Computed values

According to evGW0@r2SCAN, cadmium titanate [Pnma, #62] (-0.8% uniaxial strain along [001]) has an onset of strong absorption (10 per μm) of 4.201 eV, a reflectance at 589 nm of 17.13 %, a refractive index at 589 nm of 2.412, an extinction coefficient at 589 nm of 0.000, a refractive index at 193 nm of 1.651 and an extinction coefficient at 193 nm of 1.320.

At the r2SCAN level, La7O12Y [Pm, #6] shows an onset of strong absorption (10 per μm) of 4.561 eV, a reflectance at 589 nm of 14.44 %, a refractive index at 589 nm of 2.226, an extinction coefficient at 589 nm of 0.000, a refractive index at 193 nm of 2.491 and an extinction coefficient at 193 nm of 1.123.

At the GW (G0W0@r2SCAN) level, AlAsGaP [Pmm2, #25] shows an onset of strong absorption (10 per μm) of 3.329 eV, a reflectance at 589 nm of 27.24 %, a refractive index at 589 nm of 3.183, an extinction coefficient at 589 nm of 0.001, a refractive index at 193 nm of 2.093 and an extinction coefficient at 193 nm of 2.950.

According to r2SCAN, Cu3LiTe4Zr [P-43m, #215] (+2.4% shear strain between [001] and [110]) has an onset of strong absorption (10 per μm) of 2.203 eV, a reflectance at 589 nm of 34.68 %, a refractive index at 589 nm of 3.846, an extinction coefficient at 589 nm of 0.258, a refractive index at 193 nm of 2.083 and an extinction coefficient at 193 nm of 1.530.

According to r2SCAN, BaCl6Ni [R-3m, #166] (at 4 GPa) has an onset of strong absorption (10 per μm) of 0.902 eV, a refractive index at 589 nm of 1.625, an extinction coefficient at 589 nm of 1.428, a refractive index at 193 nm of 1.923 and an extinction coefficient at 193 nm of 0.034.

According to evGW@r2SCAN, CuNbO3 [P21/c, #14] (+2% biaxial strain in the (001) plane, other dimensions held) has an onset of strong absorption (10 per μm) of 2.151 eV, a reflectance at 589 nm of 30.84 %, a refractive index at 589 nm of 3.450, an extinction coefficient at 589 nm of 0.388, a refractive index at 193 nm of 2.460 and an extinction coefficient at 193 nm of 1.307.

According to r2SCAN, Ag3CuS2 [I41/a] (-0.8% biaxial strain in the (001) plane) has an onset of strong absorption (10 per μm) of 2.072 eV, a reflectance at 589 nm of 34.68 %, a refractive index at 589 nm of 3.786, a refractive index at 193 nm of 1.771 and an extinction coefficient at 193 nm of 1.704.

According to r2SCAN, AsKNaRb [P63mc, #186] (on the lattice of RbKNaSb) has an onset of strong absorption (10 per μm) of 1.678 eV, a reflectance at 589 nm of 37.44 %, a refractive index at 589 nm of 2.793, an extinction coefficient at 589 nm of 1.863, a refractive index at 193 nm of 0.921 and an extinction coefficient at 193 nm of 0.598.

At the HSE06 level, AlCuSe4Sn [I-4, #82] shows an onset of strong absorption (10 per μm) of 2.542 eV, a reflectance at 589 nm of 24.07 %, a refractive index at 589 nm of 2.918, an extinction coefficient at 589 nm of 0.143, a refractive index at 193 nm of 2.339 and an extinction coefficient at 193 nm of 1.569.

At the Hartree-Fock level, CaSbO3 [R-3] (on the lattice of CaBiO3) shows an onset of strong absorption (10 per μm) of 9.424 eV, a reflectance at 589 nm of 7.251 %, a refractive index at 589 nm of 1.737, an extinction coefficient at 589 nm of 0.000, a refractive index at 193 nm of 1.884 and an extinction coefficient at 193 nm of 0.000.

According to HSE06+D3, Sb2STe2 [P2/m] has an onset of strong absorption (10 per μm) of 1.175 eV, a reflectance at 589 nm of 56.75 %, a refractive index at 589 nm of 5.259, an extinction coefficient at 589 nm of 3.076, a refractive index at 193 nm of 1.135 and an extinction coefficient at 193 nm of 1.785.

At the mTASK level, silver pyrosilicate [P2/c, #13] (remark: doubtful: the cell may not be fully relaxed) shows an onset of strong absorption (10 per μm) of 2.621 eV, a reflectance at 589 nm of 15.53 % and an extinction coefficient at 589 nm of 0.176.

According to r2SCAN, Ga2MgTe4 [I422, #97] (at 2 GPa) has an onset of strong absorption (10 per μm) of 1.742 eV, a reflectance at 589 nm of 40.86 %, a refractive index at 589 nm of 4.244, an extinction coefficient at 589 nm of 1.097, a refractive index at 193 nm of 1.388 and an extinction coefficient at 193 nm of 2.423.

At the r2SCAN+D3(BJ) level, Xe [Fmmm] shows an onset of strong absorption (10 per μm) of 7.625 eV, a reflectance at 589 nm of 4.043 %, a refractive index at 589 nm of 1.503, an extinction coefficient at 589 nm of 0.000, a refractive index at 193 nm of 1.733 and an extinction coefficient at 193 nm of 0.000. When Xe (solid, Fm-3m) is measured, the refractive index is 1.485 (at 589 nm, 80 K).

At the mBJ level, GeO6TaY [P312, #149] (-2% biaxial strain in the (0001) plane) shows an onset of strong absorption (10 per μm) of 5.759 eV, a reflectance at 589 nm of 9.827 %, a refractive index at 589 nm of 1.913, an extinction coefficient at 589 nm of 0.000, a refractive index at 193 nm of 2.406 and an extinction coefficient at 193 nm of 0.961.

At the r2SCAN level, cadmium selenide [I-43m, #217] (on the lattice of HgSe) shows an onset of strong absorption (10 per μm) of 2.614 eV, a reflectance at 589 nm of 19.32 %, a refractive index at 589 nm of 2.529, an extinction coefficient at 589 nm of 0.291, a refractive index at 193 nm of 1.539 and an extinction coefficient at 193 nm of 1.076. Experiment gives unstrained CdSe (P63mc) a refractive index of 2.65 (at 589 nm).

At the r2SCAN level, AlInS8W2 [Cm, #8] shows an onset of strong absorption (10 per μm) of 1.193 eV, a reflectance at 589 nm of 41.17 %, a refractive index at 589 nm of 3.299, an extinction coefficient at 589 nm of 1.988, a refractive index at 193 nm of 2.240 and an extinction coefficient at 193 nm of 1.661.

According to PBEsol0, GeNO2Sc [Imma, #74] has an onset of strong absorption (10 per μm) of 4.658 eV, a reflectance at 589 nm of 16.00 %, a refractive index at 589 nm of 2.333, an extinction coefficient at 589 nm of 0.000, a refractive index at 193 nm of 2.934 and an extinction coefficient at 193 nm of 1.120.

According to rev-vdW-DF2, carbon dioxide [P42/mnm, #136] (at 4 GPa) has an onset of strong absorption (10 per μm) of 7.388 eV, a reflectance at 589 nm of 6.895 %, a refractive index at 589 nm of 1.712, an extinction coefficient at 589 nm of 0.000, a refractive index at 193 nm of 2.137 and an extinction coefficient at 193 nm of 0.000. When CO2 (solid, Pa-3) at ambient pressure is measured, the refractive index is 1.41 (at 589 nm).

According to HLE17, Y3GaO6 [Cmc21] (at 10 GPa) has an onset of strong absorption (10 per μm) of 5.810 eV, a reflectance at 589 nm of 10.06 %, a refractive index at 589 nm of 1.929, an extinction coefficient at 589 nm of 0.000, a refractive index at 193 nm of 2.548 and an extinction coefficient at 193 nm of 0.400.

At the r2SCAN0 level, MgPb3Se2Te2 [Cmm2, #35] shows an onset of strong absorption (10 per μm) of 2.547 eV, a reflectance at 589 nm of 36.23 %, a refractive index at 589 nm of 4.023, an extinction coefficient at 589 nm of 0.047 and an extinction coefficient at 193 nm of 1.866.

According to HSE06+D3(BJ), selenium [P-1, #2] (at 1 GPa) has an onset of strong absorption (10 per μm) of 1.992 eV, a reflectance at 589 nm of 40.02 %, a refractive index at 589 nm of 4.322, an extinction coefficient at 589 nm of 0.708, a refractive index at 193 nm of 1.547 and an extinction coefficient at 193 nm of 1.506. In experiments on Se (red amorphous) at ambient pressure, the refractive index is 2.92.

At the r2SCAN level, Na2Li2TiS2O2 [C2/m] shows an onset of strong absorption (10 per μm) of 2.134 eV, a reflectance at 589 nm of 24.34 %, a refractive index at 589 nm of 2.885, an extinction coefficient at 589 nm of 0.399, a refractive index at 193 nm of 1.630 and an extinction coefficient at 193 nm of 0.837.

At the HSE06 level, Al4N5Sc [Immm, #71] shows an onset of strong absorption (10 per μm) of 4.655 eV, a reflectance at 589 nm of 16.05 %, a refractive index at 589 nm of 2.337, an extinction coefficient at 589 nm of 0.000, a refractive index at 193 nm of 2.845 and an extinction coefficient at 193 nm of 0.667. Experimentally, Al0.8Sc0.2N (wurtzite, P63mc) has a refractive index of 2.124 (film, at 1550 nm, in the basal plane, prism coupling).